Calculated properties

According to PET-OMAD-S (machine-learned potential), rhombohedral Hf2InC in R3m has a lowest Γ-point phonon frequency excluding acoustic modes (imaginary reported as negative) of 72.67 1/cm.
At the MACE-MPA-0 (machine-learned potential) level, orthorhombic SiZr2TiO8 in Cmm2 shows a ΔEf of -3.14 eV per atom.
According to r²SCAN, Cs2SnBrCl3I2 in Fmm2 (+1% biaxial strain in the (100) plane) has a strain energy of 0.327 meV atom⁻¹ and a mean in-plane stress σ∥ (positive = tensile) of 0.137 GPa.
According to rVV10, orthorhombic CuAgWS4 in I222 has a volume per atom of 23.1 Å³/atom.
At the N12 level, trigonal LiNbO3 shows a volume per atom of 10.4 Å³/atom. When it is measured, the volume is 10.62 Å³/atom (300 K, diffraction).
At the r²SCAN+rVV10 level, cubic NiSi2 in Fm-3m (+1% (001) biaxial strain) shows a volume per atom of 13.0 Å³/atom. As measured, unstrained NiSi2 (Fm-3m) has a volume of 13.17 Å³/atom (diffraction).
According to HISS, tetragonal Sr2Cu2HgO2Se2 in I4/mmm has a C33 of 84.09 GPa, a C44 of 19.77 GPa, a Poisson's ratio (Voigt–Reuss–Hill average) of 0.337, a speed of sound (longitudinal, polycrystalline) of 3.977 km/s, an isotropic aggregate VS of 1.970 km/s and a θD from elastic constants of 247.7 K.
According to r²SCAN, monoclinic MgSiO3 in C2/m has a cell parameter a of 12.54 Å, a b-axis length of 2.891 Å, a lattice parameter c of 5.594 Å, a ρ of 3.342 g/cm3, a mean nearest-neighbor separation of 1.695 Å and a lattice angle β of the conventional cell of 100.4 deg. Experimentally, MgSiO3 (enstatite, Pbca) has a density of 3.209 g/cm³ (298 K, specific gravity).
According to mBEEF, monoclinic CuAl2 in P21/m has a volume per atom of 14.1 Å³/atom. Measurements on CuAl2 (I4/mcm) find a volume of 14.96 Å³/atom (diffraction).
At the GGA-PBEsol level, tetragonal SnSiO4 in I-4 (+3% (001) biaxial strain) shows a lowest Γ-point phonon frequency excluding acoustic modes (imaginary reported as negative) of 116.2 1/cm.
At the GGA-PBEsol level, orthorhombic La2ScGa2 in Immm shows a near-Fermi-level density of states (DOS, window half-width ≈ 0.2 eV) of 0.922 states/eV per atom, a shear modulus (VRH average) of 22.66 GPa, a VRH Young's modulus of 59.74 GPa, an isotropically averaged Drude plasma energy of 3.225 eV, an orientation-averaged ρλ product of 18.23 10⁻¹⁶ Ω m² and a Poisson's ratio (Voigt–Reuss–Hill average) of 0.318.
According to GGA-PBEsol, rhombohedral CuGaS2 in R-3m has a lowest Γ-point phonon frequency excluding acoustic modes (imaginary reported as negative) of 76.33 1/cm.